GGA-PBEsol run on hafnium oxide (space group P42/nmc), -1.5% (001) biaxial strain finished: cell volume per atom = 10.5 Å³/atom [experiment: unstrained HfO2 (P21/c): volume 11.53 Å³/atom (diffraction)]
PET-MAD-S 1.6 (machine-learned potential) run on YGaAl2N4 (space group C2/m), -0.5% uniaxial strain along [100] finished: cell volume per atom = 10.1 Å³/atom
PET-OMat-S (machine-learned potential) run on In2AlAsSb2 (space group P3m1), +2% biaxial strain in the (0001) plane finished: cell volume per atom = 33.0 Å³/atom
MACE-MPA-0+D3(BJ) (machine-learned potential) run on CdMg4STe4 (space group Imm2) finished: cell volume per atom = 31.2 Å³/atom
GGA-PBE run on spinel cadmium chromium sulfide (space group Fd-3m), spins antiparallel between neighbouring (001) planes finished: cell volume per atom = 19.5 Å³/atom [experiment: CdCr2S4 (Fd-3m): volume 19.05 Å³/atom (diffraction)]
PBE+D3(BJ) run on NbMoS3Se (space group P3m1), pressure: 1 GPa finished: cell volume per atom = 18.2 Å³/atom
GFN1-xTB (tight binding) run on diamond-cubic germanium finished: cell volume per atom = 24.4 Å³/atom [experiment: volume 22.64 Å³/atom (298 K, diffraction)]
PET-OMat-S (machine-learned potential) run on LaNdBi2 (space group R-3m), -3% (0001) biaxial strain finished: cell volume per atom = 34.8 Å³/atom
GGA-PBEsol run on KYHf2Te6 (space group Amm2) finished: cell volume per atom = 35.0 Å³/atom
PBE+U run on Li5Ni2Mn5O12 (space group C2) finished: cell volume per atom = 9.3 Å³/atom
GGA-PBE run on LiMn2Te4 (space group Fd-3m), spins alternating (001) planes finished: cell volume per atom = 26.7 Å³/atom
DFT-LDA run on hcp molybdenum finished: cell volume per atom = 15.4 Å³/atom [experiment: Mo (Im-3m): volume 15.59 Å³/atom (diffraction)]
GGA-PBE run on W2Co2CuAl3 (space group Pmmm), -1.5% (100) biaxial strain finished: cell volume per atom = 13.3 Å³/atom
MACE-MPA-0 (machine-learned potential) run on LaSi2TaO8 (space group I-4m2) finished: cell volume per atom = 12.1 Å³/atom
EAM (force field) run on TiWAl (space group P-6m2) finished: cell volume per atom = 17.8 Å³/atom
GGA-PBEsol run on CdHgTe2 (space group P3m1) finished: cell volume per atom = 34.6 Å³/atom